First-principles data

We ran GGA-PBEsol on wurtzite magnesium oxide (P6_3mc) (+3% shear strain between [11-20] and [1-100]) (remark: without LO-TO splitting) and found that its maximum zone-center phonon frequency (no LO-TO splitting) is 530 cm^-1. Experiment gives unstrained MgO (rocksalt, Fm-3m) a highest zone-centre phonon of 401 cm⁻¹ (powder, IR absorption).
When Ru2GeSi (Pmn2_1) is calculated with MACE-MPA-0 (machine-learned potential) (remark: without LO-TO splitting), the maximum zone-center phonon frequency (no LO-TO splitting) is 357 cm^-1.
We ran r²SCAN on Nb3WO8 (P2/m) (-1% biaxial strain in the (001) plane) and found that its a is 4.910 Å, its unit cell dimension b is 2.801 Å, its c-axis lattice parameter is 10.04 Å, its calculated density is 7.103 g/cm³, its mean distance to the closest neighbouring atom is 1.992 Å and its shortest Nb–neighbor distance in the first coordination shell is 1.996 Å.
When α-quartz silica (P3_121) is calculated with GGA-PBEsol, the shear modulus (VRH average) is 34.87 GPa, the Young's modulus E in the Hill approximation is 80.65 GPa, the structural energy difference relative to the P3221 form is 0.00 meV atom⁻¹, the VRH Poisson's ratio is 0.156 and the vL (polycrystal) is 5.579 km/s. In the lab, it shows a shear modulus of 44.1 GPa (single crystal, Hill average of measured single-crystal constants), a Young's modulus of 75.8 GPa (quartz, single crystal, whisker, 2-10 micron), a Poisson's ratio of 0.079 (295 K, Voigt-Reuss-Hill average of measured elastic constants) and a longitudinal speed of sound of 6030 m/s (α-quartz, isotropic average, natural mineral).
When CsNaPdI2Br4 (I-4m2) (at 3 GPa) is calculated with LDA, the V/N is 27.8 Å³ per atom.
When W6RhPt (P4/mmm) is calculated with PBEsol+SOC, the density of electronic states g(E) within roughly 0.2 eV on either side of the Fermi level is 0.891 states/eV per atom.
We ran GGA-PBEsol on HfAu (Pm-3m) and found that its calculated density is 16.38 g/cm³, its mean distance to the closest neighbouring atom is 2.913 Å, its a is 3.364 Å and its mean distance d_avg of the 8 nearest atoms from the Au site is 2.913 Å.
We ran LDA on SnO (Pmn21) and found that its directional harmonic mean hole mass ⟨1/mh*⟩⁻¹ is 0.845 m₀.